First-principles data

DFT (LDA) run on tantalum nitride, slab cut parallel to the (112̄0) plane, about 7 Å thick finished: work function = 4.67 eV
DFT (r2SCAN) run on CaF2 (space group Fm-3m), (111) surface, 12.6 Å film finished: mean distance to the nearest neighbour = 2.345 Å, distance between the film's outermost nuclei = 11.00 Å, shortest distance between two atoms = 2.338 Å
PBE+D4 run on ordered Hg₀.₅Zn₀.₅O (space group Cmmm), (110) surface plane, 6.1 Å film finished: ionization energy = 5.53 eV
DFT-PBEsol run on tantalum vanadium tungsten nitride TaVWN₃ (space group P6̄), niobium replacing tantalum (Nb_Ta), 16.7% Nb finished: density of states within about 0.4 eV of the Fermi level = 0.557 states/eV per atom
PBE+D3(BJ) run on PtSSe (space group P21/m), sheet, 2 layers finished: cleavage energy = 0.64 J/m2
HSE03 run on strontium zirconium titanium oxide Sr₂ZrTiO₆ (space group I4/m) finished: calculated band gap = 3.86 eV
DFT (LDA) run on HfSSe, 2D sheet (remark: doubtful) finished: electron affinity = 5.96 eV
DFT-PBE run on BaPb (space group Cmcm) finished: density of states within about 0.2 eV of the Fermi level = 0.430 states/eV per atom
DFT-PBE run on Ti₄CN₃ (space group R3̄m), (112̄0) surface plane, 4.5 Å film finished: work function = 3.55 eV
DFT (r2SCAN) run on barium pernitride (space group C2/c), (010) surface plane, 8.7 Å film finished: surface energy = 0.67 J/m2
DFT-PBEsol run on intermetallic ThCo₂Sn₂ (space group P4/nmm) finished: lattice constant a = 4.387 Å, lattice constant c = 9.891 Å, density = 10.25 g/cm³, mean distance to the nearest neighbour = 2.625 Å, shortest distance between two atoms = 2.438 Å
AM05 run on lanthanum bismuth oxide La₂BiO₂ (space group I4/mmm), neutral missing lanthanum atom (V_La), 25-atom cell, from the pure elements (remark: doubtful: it includes the strain energy of another functional's geometry) finished: formation energy = 7.03 eV
PBEsol+U run on hafnium zirconium titanium oxide HfZrTi₂O₈ (space group Pm), nitrogen replacing oxygen (N_O) (site 1 of 8), 12.5% N finished: net spin moment of the cell = 1 μB, largest spin moment on one atom = 0.765 μB
r2SCAN+rVV10 run on graphite (C) (space group P63/mmc), sheet, 2 layers (remark: doubtful) finished: work function = 4.32 eV; vs experiment: C (graphene, P63/mmc): work function 4.6 eV (monolayer)
DFT-PBEsol run on intermetallic TaRe (space group Cmmm), (100) surface plane, 11.0 Å film finished: calculated band gap = 0.00 eV
DFT-PBE run on 2H-silicon carbide (space group P6₃mc), germanium replacing carbon (Ge_C), 1 in 18 finished: calculated widest gap near the Fermi level = 1.658 eV, calculated gap between filled and empty levels = 1.658 eV; vs experiment: undoped SiC (2H, P63mc): band gap 3.3 eV
DFT (LDA) run on MnCrP₂S₆ (space group C2), 2D sheet, 1 layer finished: work function = 4.50 eV
DFT-PBE run on ordered TiSe₀.₅S₀.₅ (space group Imm2), niobium replacing titanium (Nb_Ti), 1 in 16 (remark: doubtful: the average over energy may be far from the value at the Fermi level itself, and can even change the other way) finished: density of states within about 0.4 eV of the Fermi level = 0.378 states/eV per atom
MACE-MPA-0 (machine-learned potential) run on Zr2GeSi3N8 (space group Pm) finished: volume = 13.0 Å³/atom
PBE+D3(BJ) run on copper aluminum sulfide CuAl₂S₄ (space group R3m), 2D sheet, 1 layer finished: cleavage energy = 0.81 J/m2
DFT (r2SCAN) run on Mg5Zn3 (space group Amm2) finished: formation energy = -0.03 eV/atom
HSE06@PBE run on diamond cubic silicon (space group Fd3̄m), (110) surface plane, 9.6 Å film, hydrogen-capped finished: electron affinity = 3.38 eV
DFT-PBEsol run on ordered Mg₀.₅Zn₀.₅O (space group Cm), (010) surface plane, 6.5 Å film finished: electron affinity = 3.62 eV
DFT-PBEsol run on zirconium germanate (space group Cmmm), neutral missing germanium atom (V_Ge), 24-atom cell finished: net spin moment of the cell = 4 μB, largest spin moment on one atom = 0.876 μB
DFT-PBE run on intermetallic TaRu₂Al (space group P4/mmm), (110) surface plane, 4.4 Å film finished: work function = 4.63 eV
rev-vdW-DF2 run on iron gallium chloride FeGaCl₆ (space group R3), 2D sheet, 1 layer (remark: doubtful: the cells may be in different spin or electronic states, so their differences needn't come from the stated change) finished: ionization energy = 7.38 eV
DFT-PBEsol run on yttrium aluminum nitride YAl₅N₆ (space group P2/m) finished: volume = 9.4 Å³/atom
DFT (r2SCAN) run on GeBi₂Te₄ (space group R3̄m), 2D sheet, 2 layers finished: ionization energy = 4.98 eV
DFT-PBEsol run on SnSi3Ge4 (space group R3m), Al substituting for Sn, 1 in 4 finished: substitution energy = -0.21 eV
DFT-PBEsol run on In3AlGa2N6 (space group Cm) finished: density = 6.225 g/cm³, mean distance to the nearest neighbour = 1.967 Å, lattice constant a = 5.774 Å, lattice constant b = 10.00 Å, lattice constant c = 5.824 Å, β of the conventional cell = 109.3 °
r2SCAN+D4 run on γ-indium monoselenide, 2D sheet, 2 layers finished: hole mass (harmonic mean over directions) = 1.844 m_e
DFT-PBEsol run on MgCdZn2O4 (space group I-42m) finished: volume = 12.8 Å³/atom